First-principles data

crystal; space group; functional; atomic volume [Å3/atom]; experimental value
germanium ditelluride; P-3m1; r²SCAN+rVV10; 27.2; -
InGe2SbTe5; P3m1; r²SCAN+rVV10; 29.8; -
InTiS2; R-3m; r2SCAN meta-GGA; 21.4; -
delta′-Ti2N; I41/amd; r2SCAN meta-GGA; 12.6; volume = 12.58 Å³/atom (diffraction)
bismuth copper oxytelluride; P4/nmm; r²SCAN+rVV10; 19.2; -
Th3Co2Si3; Cmcm; r2SCAN meta-GGA; 20.4; -
Cu3MgFe2O8; R-3m; r²SCAN+U; 10.2; -
AuIn2; Fm-3m; r2SCAN meta-GGA; 23.7; volume = 22.91 Å³/atom (diffraction)